crystal	space group	case	theory	result	observed
PbGeBi$_{2}$	P3m1	-	PBE	cell length a 4.827 Å; lattice constant c 6.983 Å; crystal density 8.224 g cm⁻³; mean NN distance 3.069 Å	-
BiSbTe$_{2}$	P3m1	-1.2% uniaxial strain parallel to [1$\bar{1}$00]	PBE+D3(BJ)	cell length a 4.259 Å; lattice constant c 24.84 Å; crystal density 7.419 g cm⁻³; mean NN distance 3.043 Å; minimum first-shell distance around Bi 2.982 Å; longest Bi bond length in the first coordination shell 3.266 Å	-
WSiC$_{2}$	Pm	+0.5% uniaxial strain parallel to [010]	PBE	cell length a 5.685 Å; unit-cell parameter b 3.162 Å; lattice constant c 13.16 Å; crystal density 8.286 g cm⁻³; mean NN distance 1.917 Å; minimum first-shell distance around Si 1.843 Å	-
CaPd2Si2	I4/mmm	at 6 GPa	LDA	cell length a 4.049 Å; lattice constant c 9.689 Å; crystal density 6.463 g cm⁻³; mean NN distance 2.493 Å; mean bond length between the Pd site and its 8 nearest neighbours 2.627 Å	CaPd2Si2 (I4/mmm) at ambient pressure: a = 4.22, c = 9.77 Å
CaIn2Si2	P4mm	+2% biaxial strain in the (001) plane	r2SCAN	cell length a 4.474 Å; lattice constant c 7.150 Å; crystal density 3.780 g cm⁻³; mean NN distance 2.798 Å; minimum first-shell distance around Si 2.708 Å; longest Si bond length in the first coordination shell 3.268 Å	-
ordered W$_{0.5}$Mo$_{0.5}$N	P6$_{3}$/mmc	+2% uniaxial strain parallel to [1$\bar{1}$00]	PBEsol	cell length a 2.867 Å; lattice constant c 11.37 Å; crystal density 12.80 g cm⁻³; mean NN distance 2.158 Å; minimum first-shell distance around W 2.196 Å; longest W bond length in the first coordination shell 2.200 Å	-
Cs$_{3}$LuI$_{3}$Br$_{3}$	R3m	at 1 GPa	PBEsol	cell length a 8.891 Å; lattice constant c 19.80 Å; crystal density 4.390 g cm⁻³; mean NN distance 3.036 Å	-
Cs$_{2}$YAsSe	P$\bar{6}$m2	+1.6% uniaxial strain parallel to [11$\bar{2}$0]	PBEsol	cell length a 4.693 Å; lattice constant c 10.99 Å; crystal density 3.967 g cm⁻³; mean NN distance 3.109 Å; minimum first-shell distance around As 2.728 Å; longest As bond length in the first coordination shell 2.733 Å	-
AuCuIn$_{2}$Sn$_{4}$	P$\bar{3}$m1	-	r2SCAN	cell length a 4.441 Å; lattice constant c 11.71 Å; crystal density 8.010 g cm⁻³; mean NN distance 2.797 Å; minimum first-shell distance around Au 2.825 Å; longest Au bond length in the first coordination shell 3.032 Å	-
MgScSe2I	I-4m2	at 6 GPa	r2SCAN	cell length a 4.080 Å; crystal density 4.444 g cm⁻³; mean NN distance 2.585 Å; minimum first-shell distance around Mg 2.515 Å; longest Mg bond length in the first coordination shell 2.515 Å; change in cell volume -10.79 %	-
SnPtS$_{3}$Se	P3m1	biaxial ε$_{∥}$ = -0.8%, (0001) plane	PBE+D3(BJ)	cell length a 3.618 Å; lattice constant c 11.13 Å; crystal density 6.431 g cm⁻³; mean NN distance 2.504 Å; minimum first-shell distance around S 2.403 Å; longest S bond length in the first coordination shell 2.574 Å	-
CePbGa$_{2}$O$_{6}$	R32	-2.25% uniaxial strain parallel to [0001]	PBE	cell length a 5.611 Å; lattice constant c 13.16 Å; crystal density 8.093 g cm⁻³; mean NN distance 2.072 Å; minimum first-shell distance around Ga 1.979 Å; longest Ga bond length in the first coordination shell 2.045 Å	-
HfTaGeO$_{6}$	Imm2	at 5 GPa	r2SCAN	cell length a 3.498 Å; unit-cell parameter b 4.952 Å; lattice constant c 10.41 Å; crystal density 9.726 g cm⁻³; mean NN distance 2.089 Å; minimum first-shell distance around O 2.041 Å	-
Mn$_{2}$AlSb	P2$_{1}$	-	PBE	cell length a 4.939 Å; unit-cell parameter b 4.990 Å; lattice constant c 4.943 Å; crystal density 7.050 g cm⁻³; mean NN distance 2.535 Å; conventional unit cell angle β 90.61 °	-
ordered Ge$_{2.5}$Si$_{0.5}$N$_{4}$	R$\bar{3}$m	-	PBEsol	cell length a 5.764 Å; lattice constant c 14.10 Å; crystal density 6.180 g cm⁻³; mean NN distance 1.907 Å	-
manganese gallium nitride (Mn$_{3}$GaN)	Pm$\bar{3}$m	ferromagnetic	PBEsol	cell length a 3.723 Å; crystal density 7.997 g cm⁻³; mean NN distance 2.016 Å	Mn3GaN (Pm-3m): a = 3.898 Å (diffraction)